{"compound": "gallium antimonide(1 1 0)", "system": "8.6 Å film", "method": "DFT (PBEsol)", "theoretical VBM–CBM gap [eV]": 0.52, "lab value": "bulk GaSb (zincblende, F-43m): band gap = 0.7 eV (300 K)"}
{"compound": "NaCl-type cesium iodide", "method": "DFT (PBE)", "theoretical VBM–CBM gap [eV]": 4.03, "lab value": "CsI (B2 (CsCl type), Pm-3m): band gap = 6.4 eV (at zero pressure)"}
{"compound": "indium disilicate(1 1 0)", "space_group": "No. 12", "system": "10.4 Å film", "method": "DFT (PBEsol)", "theoretical VBM–CBM gap [eV]": 2.33}
{"compound": "Bi4SeTe5", "space_group": "No. 6", "system": "two-dimensional structure, 1 layer", "method": "PBE0@PBE", "theoretical VBM–CBM gap [eV]": 2.11}
{"compound": "ReCoB", "system": "(100) film, about 8 Å thick, with Au for the outermost Co", "method": "DFT-LDA", "theoretical VBM–CBM gap [eV]": 0.00}
{"compound": "B2 CoFe", "space_group": "Pm-3m", "method": "PW91", "theoretical VBM–CBM gap [eV]": 0.00, "lab value": "CoFe (phase not stated): band gap = 0 eV (metallic, no gap)"}
{"compound": "cubic aluminum nitride(1 1 0)", "space_group": "No. 216", "system": "10.8 Å film", "method": "HSE06@PBE", "theoretical VBM–CBM gap [eV]": 3.88, "lab value": "bulk AlN (zinc blende, F-43m): band gap = 5.34 eV (indirect)"}
{"compound": "TiO2-II", "space_group": "Pbcn", "system": "(001) surface, 12.2 Å film", "method": "HSE06 hybrid DFT", "theoretical VBM–CBM gap [eV]": 3.94, "lab value": "TiO2 (Pbcn): band gap = 3.18 eV (powder, nanostructure, valence-loss EELS and UV-VIS diffuse reflectance)"}
{"compound": "3R-tungsten disulphide", "system": "two-dimensional structure, 2 layers", "method": "DFT (PBE)", "theoretical VBM–CBM gap [eV]": 1.37, "lab value": "WS2 (R3m): optical gap = 2.0 eV (nanostructure, 1 layer, 295 K, photoluminescence)"}
{"compound": "CoGa3(1 0 0)", "space_group": "No. 136", "system": "12.5 Å film", "method": "DFT-LDA", "theoretical VBM–CBM gap [eV]": 0.00, "lab value": "bulk CoGa3 (tetragonal, P42/mnm): band gap = 0 eV (a metal, no gap)"}
{"compound": "MgGeSi2O6", "space_group": "No. 146", "system": "two-dimensional structure, 2 layers", "method": "HSE06@PBE", "theoretical VBM–CBM gap [eV]": 3.32}
{"compound": "magnesium phosphide(11-20)", "space_group": "No. 164", "system": "10.3 Å film", "method": "DFT (PBEsol)", "theoretical VBM–CBM gap [eV]": 0.81, "lab value": "bulk Mg3P2 (Ia-3): band gap = 1.6 eV (approximate value)"}
{"compound": "LiSiNO(1 0 0)", "space_group": "No. 29", "system": "13.1 Å film", "method": "HSE06@PBE", "theoretical VBM–CBM gap [eV]": 5.07}
{"compound": "orthorhombic germanium monosulfide", "method": "HSE06@PBE", "theoretical VBM–CBM gap [eV]": 1.97, "lab value": "band gap = 1.6 eV"}
{"compound": "Hg4CdSeTe4", "space_group": "R3m", "method": "PBE+D3(BJ)", "theoretical VBM–CBM gap [eV]": 0.00}
{"compound": "trirutile magnesium tantalate(0 0 1)", "system": "18.4 Å film", "method": "PBE0@PBE", "theoretical VBM–CBM gap [eV]": 5.40, "lab value": "MgTa2O6 (P42/mnm): optical gap = 4.28 eV (at an unstated temperature, from the absorption edge in transmission, on a single crystal)"}
{"compound": "In5GaTe3Se3", "space_group": "Cm", "method": "PBE0@PBE", "theoretical VBM–CBM gap [eV]": 1.62}
{"compound": "AlB5As6", "space_group": "No. 6", "method": "DFT (PBE)", "theoretical VBM–CBM gap [eV]": 0.49}
{"compound": "Ge2CO2", "space_group": "No. 119", "system": "two-dimensional structure, 5 layers", "method": "SCAN", "theoretical VBM–CBM gap [eV]": 1.95}
{"compound": "diplatinum silicide(10-10)", "space_group": "No. 189", "system": "5.6 Å film", "method": "DFT (PBEsol)", "theoretical VBM–CBM gap [eV]": 0.00}
{"compound": "AuCu3-type LaPd3", "method": "optB88-vdW", "theoretical VBM–CBM gap [eV]": 0.00, "lab value": "band gap = 0 eV (a metal, no gap)"}
{"compound": "tetragonal hafnia(1 0 0)", "system": "7.1 Å film", "method": "HSE06@PBE", "theoretical VBM–CBM gap [eV]": 5.52, "lab value": "HfO2 (phase not stated): band gap = 6.0 eV (gate oxide)"}
{"compound": "TaWC2", "space_group": "Pmm2", "method": "DFT (PBE)", "theoretical VBM–CBM gap [eV]": 0.00}
{"compound": "Rb2SbCl6(1 1 1)", "space_group": "No. 225", "system": "17.5 Å film", "method": "DFT (PBEsol)", "theoretical VBM–CBM gap [eV]": 0.00}
{"compound": "nickel(0 0 1)", "system": "5.2 Å film", "method": "DFT-LDA", "theoretical VBM–CBM gap [eV]": 0.00, "lab value": "bulk Ni (Fm-3m): band gap = 0 eV (a metal, no gap)"}
{"compound": "quartz-type germania(0001)", "system": "9.6 Å film", "method": "HSE06@PBE", "theoretical VBM–CBM gap [eV]": 5.28, "lab value": "bulk GeO2 (hexagonal, quartz type, P3121): band gap = 6.6 eV"}
{"compound": "Zn2PI", "space_group": "P3m1", "method": "HSE06@PBE", "theoretical VBM–CBM gap [eV]": 1.75}
{"compound": "Hf2ZrS2Se4", "space_group": "No. 8", "method": "PBE0@PBE", "theoretical VBM–CBM gap [eV]": 1.77}
{"compound": "LaY(10-10)", "space_group": "No. 194", "system": "12.7 Å film", "method": "r2SCAN meta-GGA", "theoretical VBM–CBM gap [eV]": 0.00, "lab value": "bulk LaY (phase not stated): band gap = 0 eV (a metal, no gap)"}
{"compound": "Al4P3As", "space_group": "No. 160", "method": "mBJ", "theoretical VBM–CBM gap [eV]": 2.10}
{"compound": "Zn2Cd2TeSe2S", "space_group": "No. 3", "method": "r2SCAN meta-GGA", "theoretical VBM–CBM gap [eV]": 1.10}
{"compound": "SnSSe", "space_group": "No. 186", "system": "two-dimensional structure, 4 layers", "method": "HSE06@PBE", "theoretical VBM–CBM gap [eV]": 1.07, "lab value": "SnSSe (alloy, P-3m1): band gap = 1.59 eV (nanostructure, diffuse reflectance)"}